Simulation summary

Crystal & Space group & Case & Method & Mean atomic volume [Å^3/atom] & lab value \\
\hline
I1 Se4 Zr1 & Cmc2$_1$, no. 36 & - & optB86b-vdW & 28.9 & - \\
Rb1 Sb4 Sn1 Ta3 & P6/mmm, no. 191 & - & r²SCAN+rVV10 & 29.0 & - \\
Br1 Ca2 Sb1 & Fm$\bar{3}$m, no. 225 & - & DFT-r2SCAN & 28.4 & - \\
TlBeF5 & I-4 & - & r²SCAN+rVV10 & 12.6 & - \\
As1 La1 Te1 & P2$_1$/m, no. 11 & nonmagnetic calculation & DFT-r2SCAN & 29.2 & As1 La1 Te1 (Pnma): volume = 28.05 Å³/atom (153 K, diffraction) \\
S2 Sr1 Y1 & R$\bar{3}$m, no. 166 & - & DFT-r2SCAN & 23.8 & - \\
RhIrB2 & P-6m2 & - & DFT-r2SCAN & 10.3 & - \\
HgAl2Te4 & I-4 & - & r²SCAN+rVV10 & 32.1 & - \\
Bi1 O4 Sc1 & P2/c, no. 13 & - & r²SCAN+rVV10 & 12.5 & - \\
Mg2 Pt1 Zn1 & Fm$\bar{3}$m, no. 225 & - & DFT-r2SCAN & 16.1 & - \\
RhHg2 & P4/mmm & - & DFT-PBE & 22.0 & volume = 20.70 Å³/atom (diffraction) \\
Al2 S4 Sr1 & Cccm, no. 66 & - & DFT-r2SCAN & 23.7 & - \\
La1 Pt2 Si1 & Cmcm, no. 63 & - & DFT-r2SCAN & 20.0 & - \\
K1 Na1 P2 Th1 & P$\bar{3}$m1, no. 164 & - & r²SCAN+rVV10 & 27.6 & - \\
L12 TiCo3 & Pm-3m & - & DFT-r2SCAN & 11.5 & volume = 11.80 Å³/atom (diffraction) \\
F1 N3 Ta2 & C2/m, no. 12 & - & DFT-r2SCAN & 13.8 & - \\